Computed values

Compound; Symmetry; Case; Functional; Remark; Result; measured
MnFe2Co3(010) surface; Cmmm; 4.0 Å slab; HSE06; doubtful: the cells may be in different spin or electronic states, so their differences needn't come from the stated change; work function φ 4.63 eV; -
strontium yttrium tantalate(010) surface; P2_1/c; 5.9 Å slab; PBEsol; -; calculated energy gap 3.20 eV; bulk Sr2YTaO6 (P21/c): band gap = 4.7 eV (powder, diffuse reflectance)